Computed values

Al1 As3 In2(010) surface in Imm2, film 6.3 angstroms in thickness
functional: HSE06@PBE
computed smallest direct gap: 1.558 eV

ordered PbSe₀.₇₅Te₀.₂₅ in P2₁/m
functional: HSE06
computed smallest direct gap: 0.885 eV

F3 K1 Li2(100) surface in I4/mmm, film 5.6 angstroms in thickness
functional: PBEsol
computed smallest direct gap: 6.033 eV

Pt1 S1 Se3 Zr1 in Cm, 2D sheet, 1 ML
functional: HSE06+D3
computed smallest direct gap: 1.565 eV
hole mass (harmonic mean over directions): 0.444 m_e

Rb2 Se4 Sn2 Sr1(100) surface in C2/m, film 7.9 angstroms in thickness
functional: HSE12s
computed smallest direct gap: 2.053 eV

Rb2LiVS4 in Fddd, (010) surface, 13.0 Å film
functional: LDA
computed smallest direct gap: 1.136 eV

Cd5 S1 Se3 Te1 in R3m
functional: HSE06
computed smallest direct gap: 0.795 eV

MoTe2 in P-6m2, sheet, 2 layers
functional: rVV10
computed smallest direct gap: 0.954 eV
expt.: MoTe2 (P63/mmc): smallest direct gap = 1.06 eV (roughly, as the A exciton's energy, at an unstated temperature, by spectroscopic ellipsometry, on exfoliated multilayer flakes)

Ge1 Hg1 Se1(010) surface in P2₁/m, film 9.9 angstroms in thickness
functional: HISS+SOC
computed smallest direct gap: 0.961 eV

Cd1 S3 Zn2 in Imm2
functional: vdW-DF3-opt2
computed smallest direct gap: 1.397 eV

As1 Ga5 P2 Sb2(010) surface in Imm2, film 8.1 angstroms in thickness
functional: HSE06
computed smallest direct gap: 1.185 eV

KTlI2 in R-3m, (11-20) surface, 12.3 Å film
functional: HSE06
computed smallest direct gap: 3.553 eV

CdSe (cadmium selenide) in Pmmn, (100) face, film 10.8 angstroms in thickness
functional: HISS
computed smallest direct gap: 2.506 eV
expt.: bulk CdSe (hexagonal, P63mc): band gap = 1.74 eV

As1 Cs2 Tl1(010) surface in Amm2, film 8.4 angstroms in thickness
functional: PBEsol
remark: doubtful: the gap is so narrow that the bands may be crossed or inverted
computed smallest direct gap: 0.297 eV

Au1 Ga1 S2(010) surface in Cc, film 4.2 angstroms in thickness
functional: HSE06
computed smallest direct gap: 2.691 eV

Y4SnTe4 in C2/m, (010) surface, 4.3 Å film
functional: HSE06
computed smallest direct gap: 0.892 eV

Al4 Ga1 P1 Sb4(100) surface in Imm2, film 6.4 angstroms in thickness
functional: r2SCAN
computed smallest direct gap: 0.584 eV

Sb2 Se1 Te2 in P-1, 2D sheet, 2-layer-thick film
functional: HSE06+D3
computed smallest direct gap: 0.769 eV
expt.: bulk Sb2 Se1 Te2 (alloy, R-3m): band gap = 0.24 eV (300 K, infrared transmission)

ordered Hg₀.₅Zn₀.₅S(010) surface in Pna2₁, film 7.9 angstroms in thickness
functional: HSE06
computed smallest direct gap: 2.608 eV

Br2 C1 Y2 in R-3m, 2D sheet, 3-layer-thick film
functional: optB88-vdW
computed smallest direct gap: 0.923 eV

HgZnTe2 in Pna21
functional: HSEsol
computed smallest direct gap: 0.896 eV

Ag2 Bi1 Sb1 Se4(110) surface in Imma, film 8.6 angstroms in thickness
functional: HSE06
computed smallest direct gap: 1.499 eV

La2TaN3O in Immm, (100) surface, 4.0 Å film
functional: HISS
computed smallest direct gap: 2.590 eV

MgF₂ (magnesium fluoride) in Pbcn, (010) face, film 11.1 angstroms in thickness
functional: HSE06
computed smallest direct gap: 8.649 eV
expt.: bulk MgF2 (P42/mnm): optical gap = 11.8 eV (single crystal)

Ba1 Mg1 O2 in Pnma
functional: HISS
computed smallest direct gap: 5.582 eV

ordered Cs₀.₄Li₀.₆Br in C2/m
functional: PBEsol+D3(BJ)
computed smallest direct gap: 4.254 eV

Ga1 In1 Se3 in P2₁/m
functional: HSE12
computed smallest direct gap: 1.695 eV

MgBe2P2 in P-3m1
functional: HSE06
computed smallest direct gap: 3.531 eV

At2 Br1 in C2
functional: LDA
computed smallest direct gap: 0.860 eV

Hf2 N2 Se1(100) surface in Immm, film 12.4 angstroms in thickness
functional: TM
computed smallest direct gap: 0.827 eV

LiAgC2 in P-6m2
functional: HISS
computed smallest direct gap: 3.648 eV

O6 Sb1 Sr2 Y1 in P2₁/c
functional: HSE06
computed smallest direct gap: 5.916 eV